Calculated properties

a hydrogen-like model (on r2SCAN+rVV10's band mass) predicts that Cd$_{\mathrm{i}}$ in MgHgSeS (R3m, no. 160) (remark: a hydrogen-like estimate) has a defect's donor level, below the conduction-band bottom of 0.01 eV and a defect's deepest level, from the nearer band edge of 0.04 eV.
HSE06 gives Zn18W17MoN36 (P-6m2) a calculated band gap of 0.96 eV.
r2SCAN+rVV10 gives the (110) surface of cubic SrTiO3 (Pm-3m) a semilocal electron affinity of 4.17 eV and a semilocal ionisation energy of 6.44 eV. Measurements on SrTiO3 (cubic perovskite, Pm-3m) find an ionisation energy of 7.5 eV ((001) face, photoelectron spectroscopy). Measurements on SrTiO3 (perovskite, Pm-3m) find an electron affinity of 4.1 eV (single crystal).
r2SCAN+rVV10 predicts that Hf$_{2}$Ga (I4/mcm, no. 140) has a density of 12.19 g/cm³, an energy above competing phases of -12 meV/atom, a cohesive energy of 5.95 eV/atom and a states at Fermi level of 0.81 per eV per atom.
r²SCAN gives CrCo (P4/mmm, no. 123) a shear modulus of 84 GPa.
r²SCAN predicts that Pd$_{4}$Cu$_{5}$ (I4/mmm, no. 139) has a shear modulus of 48 GPa and a Young's modulus of 130 GPa.
r2SCAN+rVV10 predicts that AgSbSe (Pnma, no. 62) has an energy of the cheapest swap of two unlike atoms of 1.18 eV.
r2SCAN+rVV10 predicts that the (001) surface of Li2BaGeO4 (I-42m) has an ionization energy of 4.84 eV.
r2SCAN+U gives Mg$_{2}$V$_{4}$O$_{9}$ (Cc, no. 9) a shear modulus of 95 GPa and a Young's modulus of 246 GPa.
the study of adsorption in HSE06 (starting from r2SCAN's structures) predicts that the (001) surface of LaIr$_{4}$B$_{4}$ (P4$_{2}$/n, no. 86) has an adsorption energy of S by HSE06 of -2.56 eV.
r²SCAN gives ZnAlON (Pmc2$_{1}$, no. 26) a bulk modulus of 172 GPa.
HSE06 predicts that CaMg$_{2}$Bi$_{2}$ (P-3m1, no. 164) has a volume of 30.1 Å³/atom. In experiments on CaMg2Bi2 (P-3m1), the volume is 29.57 Å³/atom (173 K, diffraction).
r²SCAN gives a neutral Cu vacancy in Cu2GeTe2S (Cc) a change of the net moment by a vacancy of 0.00 μB.
HSE06+D3 gives γ-Bi$_{2}$Sn$_{2}$O$_{7}$ a volume of 13.2 Å³/atom.
r²SCAN predicts that Zr$_{4}$RuTe$_{4}$ (I4/m, no. 87) has a density of 7.29 g/cm³, an energy above competing phases of 130 meV/atom, a cohesive energy of 5.11 eV/atom and a states at Fermi level of 0.48 per eV per atom.
r²SCAN predicts that Ti5O (C2/c) has a surface energy of the lowest termination of the easiest face of 2.07 J/m² and a work function of the lowest termination of the easiest face of 3.80 eV.